Calculations on sodium lutetium sulfide (R-3m, rhombohedral) (-3% (0001) biaxial strain) with r2SCAN yield an energy relative to the unstrained structure of 17.48 meV/atom and an average in-plane stress (tensile positive) of -4.495 GPa. Calculations on Fe2MnNi (R-3m, rhombohedral) with MACE-MPA-0 (machine-learned potential) (remark: without LO-TO splitting) yield an ω_max(Γ) of 237 cm-1. With r2SCAN, we obtain for Cd3S2Se (C2/c, monoclinic) a lowest optical phonon frequency at Γ (imaginary shown as negative) of -36.27 cm-1. Calculations on BiLu2O2PPd2 (P4mm, tetragonal) (in the La2Pd2PBiO2 lattice) with HSE06 yield a calculated VBM–CBM gap of 0.00 eV. With r2SCAN, we obtain for C2Sc2Ti (C2/c, monoclinic) a near-Fermi-level density of states (DOS, window half-width ≈ 0.2 eV) of 0.470 states/eV per atom. Calculations on Cl2F4Rb2Ti (C2/m, monoclinic) with PBEsol yield a V/N of 21.1 A^3/atom. Calculations on S2Se4TiZr2 (C2/m, monoclinic) (+2.25% biaxial strain parallel to (010), zero out-of-plane strain) with r²SCAN+D3(BJ) (remark: without LO-TO splitting) yield an ω_max(Γ) of 314 cm-1. With GFN1-xTB (tight binding), we obtain for CGe8Sn3 (P3m1, trigonal) (remark: without LO-TO splitting) an ω_max(Γ) of 577 cm-1. Calculations on Co8CrMo (P4/m, tetragonal) with r2SCAN (remark: doubtful) yield a lowest optical phonon frequency at Γ (imaginary shown as negative) of 140.9 cm-1. Calculations on Hf3S2Se2Te2 (P3m1) with rVV10 yield an elastic stiffness constant C33 of 41.53 GPa, an elastic stiffness constant C44 of 10.22 GPa and a polycrystalline Poisson's ratio ν (Hill average) of 0.244. With PBEsol, we obtain for AlAs5GaIn2Sb (Cm, monoclinic) (under uniaxial strain of +4.5% in the [001] direction) an energy relative to the unstrained structure of 8.658 meV/atom and a uniaxial stress (tension positive) of 2.474 GPa. With optB88-vdW, we obtain for half-Heusler titanium cobalt antimonide (under uniaxial strain of -1% in the [110] direction) an energy relative to the unstrained structure of 0.980 meV/atom and a uniaxial stress (tension positive) of -1.806 GPa. With ωB97X, we obtain for LiMgO3Tl (Imm2, orthorhombic) a calculated VBM–CBM gap of 6.70 eV. Calculations on V6RhSi (Pm-3) with r2SCAN yield a near-Fermi-level density of states (DOS, window half-width ≈ 0.2 eV) of 1.126 states/eV per atom. Calculations on Ga2MgSSeTe2 (P1, triclinic) with r2SCAN yield a lowest optical phonon frequency at Γ (imaginary shown as negative) of 63.55 cm-1, a mean electronic dielectric constant ε∞ of 6.518 and a static refractive index n(0) averaged over directions of 2.553. Calculations on Co4Ir3Ni (C222, orthorhombic) with r²SCAN+rVV10 yield a near-Fermi-level density of states (DOS, window half-width ≈ 0.2 eV) of 0.923 states/eV per atom, a near-EF spin polarization of -28.24 % and a max. atomic spin moment ms of 2.059 Bohr magnetons. Calculations on NbS2 (R-3m) (-0.5% biaxial strain in the (0001) plane) with rVV10 yield a lowest optical phonon frequency at Γ (imaginary shown as negative) of 205.3 cm-1. Calculations on LiPtSiY (F-43m, cubic) with PBEsol yield a B0 of 117 GPa. Calculations on rocksalt gallium nitride with r2SCAN yield a mass per unit volume of 7.376 g/cm^3, a nearest-neighbor distance averaged over all atoms of 2.112 Å, a length of lattice vector a of 4.225 Å and a minimum nearest-neighbour distance for Ga of 2.112 Å. In the lab, GaN (hexagonal, P63mc) shows a density of 6.07 g/cm³. With PBEsol, we obtain for Ga5AlN4As2 (P3m1) (on the lattice of Ga5AlN4P2) a near-Fermi-level density of states (DOS, window half-width ≈ 0.4 eV) of 0.123 states/eV per atom. Calculations on epsilon-molybdenum trioxide (uniaxial [001] strain of +1.5%, laterally clamped) with HISS+SOC yield a calculated smallest valence-to-conduction band gap at the same k-point of 4.948 eV. Experiment gives MoO3 (orthorhombic alpha-MoO3, Pnma) a smallest direct gap of 3.2 eV (nanostructure, diffuse reflectance spectroscopy). Calculations on BeMnO4Zn2 (I-42m, tetragonal) with PBEsol yield a V/N of 10.5 A^3/atom. With Stillinger-Weber (force field), we obtain for Cd3SSe2TeZn (Amm2, orthorhombic) a B0 of 58 GPa. With LDA, we obtain for La3OY (Pm-3m, cubic) (under 0.5 GPa) a V/N of 26.1 A^3/atom.